Simulation summary

With HSE, we obtain for tetragonal Ba2MnZn2P2O2 in I4/mmm, No. 139 a mean atomic volume of 18.7 Å^3/atom. With SevenNet-0 (machine-learned potential), we obtain for rhombohedral In4Al3NP6 in R3m, No. 160 a mean atomic volume of 22.3 Å^3/atom. Calculations on NaRbBi2O4 in C2 with SevenNet-0 (machine-learned potential) yield a mean atomic volume of 22.1 Å^3/atom. Experimentally, SnGeS3 (P21/c) has a volume of 24.47 Å³/atom (diffraction). Calculations on SnGeS3 in R-3 with r2SCAN+rVV10 (remark: doubtful: it relaxed to a cell whose proportions differ from the given one's by over 8%) yield a mean atomic volume of 23.7 Å^3/atom. With rigid-ion Morse (force field), we obtain for GdCuO2 in P63/mmc (-3% biaxial strain in the (0001) plane) (remark: doubtful: it relaxed to a cell whose proportions differ from the given one's by over 8%) a mean atomic volume of 15.1 Å^3/atom. Calculations on rhombohedral ordered InAs0.4Sb0.6 in R3m, No. 160 with r2SCAN+SOC yield a mean atomic volume of 32.5 Å^3/atom. With PET-OMAD-S (machine-learned potential), we obtain for tetragonal intermetallic Ti3Cu2 in I4/mmm, No. 139 a mean atomic volume of 14.4 Å^3/atom. With PET-OMAD-S (machine-learned potential), we obtain for tetragonal intermetallic Ti3Ir2Pt in P4/mmm, No. 123 a mean atomic volume of 14.8 Å^3/atom. Calculations on Hf2CSi in P63/mmc with GGA-PBEsol yield a mean atomic volume of 15.1 Å^3/atom. Calculations on monoclinic MoO2I2 in C2/c, No. 15 (at 6 GPa) with rVV10 yield a mean atomic volume of 22.6 Å^3/atom. With BEEF-vdW, we obtain for Ta8Al in I4/mmm a mean atomic volume of 18.1 Å^3/atom. With PET-OMAD-S (machine-learned potential), we obtain for LiHfPtGa in F-43m a mean atomic volume of 15.3 Å^3/atom. Calculations on AgInSn in Amm2 with r2SCAN+SOC yield a mean atomic volume of 23.0 Å^3/atom. With LDA+U, we obtain for monoclinic Ni2GeO6 in C2/m, No. 12 a mean atomic volume of 9.6 Å^3/atom. With r2SCAN+D3(BJ), we obtain for 4H-SnS2 (+3% biaxial strain in the (0001) plane) a mean atomic volume of 23.8 Å^3/atom. When MnB2 (P6/mmm) is measured, the volume is 7.93 Å³/atom (diffraction). Calculations on hexagonal manganese boride MnB2 in P63/mmc, No. 194 with SevenNet-l3i5 (machine-learned potential) yield a mean atomic volume of 7.6 Å^3/atom. Calculations on orthorhombic intermetallic ScCdGaAl in Pmmm, No. 47 with GGA-PBEsol yield a mean atomic volume of 18.0 Å^3/atom. Calculations on tetragonal ordered AlP0.25As0.75 in P-4m2, No. 115 (+1% biaxial strain in the (001) plane) with GFN1-xTB (tight binding) yield a mean atomic volume of 21.7 Å^3/atom. With r²SCAN, we obtain for orthorhombic Sr2SiO4 in Fddd, No. 70 a mean atomic volume of 15.1 Å^3/atom. With HSE, we obtain for tetragonal intermetallic Ta3W2Cu in P4/mmm, No. 123 a mean atomic volume of 16.3 Å^3/atom. Calculations on Y6BiO12 in R-3 (-1.6% uniaxial strain along [0001]) with r2SCAN+SOC yield a mean atomic volume of 13.8 Å^3/atom. Calculations on monoclinic Ba2SiGeSe6 in C2, No. 5 with r²SCAN yield a mean atomic volume of 29.7 Å^3/atom. Calculations on NaB2NbO6 in R-3 with r2SCAN+D3(BJ)-ATM yield a mean atomic volume of 10.8 Å^3/atom. With HSE, we obtain for tetragonal magnesium cadmium rhodium nitride MgCdRh2N2 in P4/mmm, No. 123 a mean atomic volume of 13.6 Å^3/atom.